DFT results

We ran PW91 on the (10-10) surface of LiGaS2 (P-3m1) (9.2 Å film) and found that its calculated band gap Eg is 1.55 eV. Experimentally, bulk LiGaS2 (Pna21) has a band gap of 4.15 eV.
When the (010) surface of Ga3As2Sb (Imm2) (12.3 Å film) is calculated with PBEsol, the calculated band gap Eg is 0.50 eV.
When a 2D slab of SnSSe is calculated with HSE06@PBE, the calculated band gap Eg is 1.61 eV.
We ran HSE06@PBE on the (10-10) face of lithium calcium phosphide (LiCaP) (P-62m) (film thickness 18.0 Å) and found that its calculated band gap Eg is 1.62 eV.
We ran PBE0@PBE on a 2D slab of portlandite (CaH2O2) (3-layer) and found that its calculated band gap Eg is 6.07 eV.
When body-centered cubic molybdenum is calculated with r²SCAN+rVV10, the calculated band gap Eg is 0.00 eV. When Mo (Im-3m) is measured, the band gap is 0 eV (a metal, no gap).
We ran revPBE on the (11-20) face of gallium aluminum phosphide (GaAl2P3) (P3m1) (film thickness 5.8 Å) and found that its calculated band gap Eg is 0.44 eV.
When ScAlN2 (P-6m2) is calculated with PBE, the calculated band gap Eg is 1.77 eV.